Within DFT-PBEsol, hexagonal lanthanum monohydride (P6_3/mmc) is found to have a phonon-limited resistivity at 300 K of 39.1 μΩ cm.
cubic TiHf3 (Pm-3m) was studied in LAK, where its volume equals 22.3 Å³/atom.
Within LDA+SOC, cubic Laves phase Pt2La is found to have a density of states within about 0.2 eV of the Fermi level of 0.382 states/eV per atom.
Pd (Fm-3m) was studied in DFT (LDA), where its volume equals 14.1 Å³/atom. Experiment gives it a volume of 14.71 Å³/atom (diffraction).